DFT results

Within PET-OMat-S (machine-learned potential), VSc2AsO8 (space group No. 38) (ε_biax = +2.25% in the (001) plane) is found to have a cell volume per atom of 13.8 Å3/atom.
Within SevenNet-0+D3(BJ) (machine-learned potential), C4H6I2N2Zn (space group Cmcm) is found to have a cell volume per atom of 16.0 Å3/atom. In the lab, it shows a volume of 17.37 Å³/atom (220 K, diffraction).
Within PBEsol, ramsdellite TiO2 (space group Pnma) (-2.4% uniaxial strain along [001]) (remark: doubtful: the cell may not be fully relaxed) is found to have a cell volume per atom of 11.2 Å3/atom. Experiment gives unstrained TiO2 (Pnma) a volume of 11.43 Å³/atom (diffraction).
Within LDA, CaRhFeAsP (space group Imm2) (remark: doubtful: it relaxed to a cell whose proportions differ from the given one's by over 8%) is found to have a cell volume per atom of 15.3 Å3/atom.
AlCuAgPt (space group No. 47) (ε_biax = +1.6% in the (001) plane) was studied in PBEsol, where its cell volume per atom equals 14.3 Å3/atom.
SnBa2GeO6 (space group No. 123) (ε_biax = -1.2% in the (001) plane) was studied in PBEsol, where its cell volume per atom equals 12.8 Å3/atom.
Ce2CN2O2 (space group P-3m1) was studied in SevenNet-0 (machine-learned potential), where its cell volume per atom equals 15.8 Å3/atom.
Within MACE-MPA-0 (machine-learned potential), MnLi3Zn4 (space group P4/mmm) is found to have a cell volume per atom of 14.7 Å3/atom.